Simulation summary

As₃RbZn₄ (P4/mmm), -0.75% biaxial strain in the (001) plane
functional: PBE0
calculated E_gap: 1.34 eV
experimental value: unstrained As3RbZn4 (P4/mmm): band gap 0.58 eV (polycrystal, Arrhenius fit of intrinsic resistivity above 595 K)

HfZrSn2S8 (Pm), +1% biaxial strain in the (001) plane
functional: PBE+D3(BJ)
calculated E_gap: 0.87 eV

alpha-quartz SiO2 (P3221), +3% uniaxial strain along [1-100]
functional: GW (G0W0@PBE)
calculated E_gap: 8.63 eV
experimental value: unstrained SiO2 (quartz, P3121): band gap 9.0 eV (approximate)

Al₅AsSb₄ (Imm2)
functional: DFT-PBE
calculated E_gap: 0.91 eV

In₃O₆Sc (R3), +1.5% shear strain between [1-100] and [11-20]
functional: DFT-PBEsol
calculated E_gap: 1.94 eV

AlGaIn₂Sb₄ (Pm)
functional: mBJ
calculated E_gap: 0.48 eV

GeO₆Si₂ (C2)
functional: GW (G0W0@PBE)
calculated E_gap: 7.83 eV

In4AlPSb4 (P4mm)
functional: WC
calculated E_gap: 0.00 eV

AlInN₄Sc₂ (C2/m), +2.4% uniaxial strain along [100], other dimensions held
functional: DFT-PBE
calculated E_gap: 1.64 eV

B8 baria, +1% biaxial strain in the (0001) plane
functional: PBE0+SOC
calculated E_gap: 4.49 eV
experimental value: unstrained BaO (Fm-3m): band gap 4.2 eV (single crystal)

CsCl-type AuMg, -3% biaxial strain in the (111) plane
functional: WC
calculated E_gap: 0.00 eV

YSc2N3 (C2/m)
functional: PBE0
calculated E_gap: 1.60 eV

α-lithium aluminium oxide
functional: GW (G0W0@PBE)
calculated E_gap: 8.87 eV

InSbSe₂Te (R3m), -1% biaxial strain in the (0001) plane
functional: HSE06@PBE
remark: doubtful: the step to a band edge, which was taken from another method's bands, may not hold here
calculated E_gap: 0.32 eV

Li2Fe3TeO8 (P63mc), at 1.5 GPa
functional: DFT-PBE
calculated E_gap: 0.00 eV

LaYO3 (P3m1), -1% biaxial strain in the (10-10) plane
functional: DFT-PBE
calculated E_gap: 4.03 eV

wurtzite magnesium monoxide
functional: DFT-PBE
calculated E_gap: 3.42 eV
experimental value: MgO (Fm-3m): band gap 7.7 eV (approximate)

zinc-blende GaAs (F-43m)
functional: PBE0
calculated E_gap: 1.45 eV
experimental value: band gap 1.42 eV (zincblende, 300 K, spectroscopic ellipsometry)

O₅VW (Amm2), on the lattice of IrWO5
functional: PBE+rVV10L
calculated E_gap: 0.00 eV

S₃SeW₂ (P3m1)
functional: GFN1-xTB (tight binding)
calculated E_gap: 1.57 eV

SrTiO3 (Amm2)
functional: DFT (LDA)
calculated E_gap: 1.96 eV
experimental value: SrTiO3 (perovskite): band gap 3.2 eV (n-type anode, band-gap light photon energy)

HfO₅W (I4mm)
functional: HSE06@PBE
calculated E_gap: 3.26 eV

TaHfSi2 (P21/m), on the lattice of ZrHfSi2
functional: vdW-DF-cx
calculated E_gap: 0.00 eV

AuCuI₂ (R3m), at 1.5 GPa
functional: DFT-r2SCAN
calculated E_gap: 0.72 eV